Co9 Ta1 Ti1 W1 (space group P3m1, No. 156) | DFT (PBEsol) | calculated band gap: 0.00 eV
Nb1 Ta1 Te4 (space group R3m, No. 160), at p = 1.5 GPa | PBE+D3(BJ) | calculated band gap: 0.00 eV
PbCd3S2Se2 (space group Cm), -1% biaxial strain in the (100) plane | DFT (PBEsol) | calculated band gap: 0.52 eV
Mn3 O6 Ti1 (space group R3, No. 146) | HSEsol | calculated band gap: 1.54 eV
BiInSe3, sheet, -1.6% biaxial strain in its plane | HSE06@PBE | calculated band gap: 1.87 eV
Nb2 Se5 (space group I4/mmm, No. 139) | SCAN | calculated band gap: 0.00 eV
MgZn3O4 (space group Pm) | DFT (PBE) | calculated band gap: 1.25 eV [experiment: Mg0.25Zn0.75O (alloy, wurtzite, P63mc): band gap = 3.8 eV (film, 300 K, optical absorption)]
Cl3 Ge2 I3 Rb2 (space group Pmmm, No. 47) | HSE06@PBE | calculated band gap: 0.82 eV